DFT results

r²SCAN run on Rb2BaPt2(CN)8 (P4/mmm, tetragonal) finished: computed least direct gap = 2.01 eV, computed band gap with spin-orbit coupling = 1.86 eV
r²SCAN run on yttrium oxide (R-3c, rhombohedral) finished: volume = 15 Å³/atom; vs expt.: Y2O3 (Ia-3): volume = 14.90 Å³/atom (295 K, diffraction)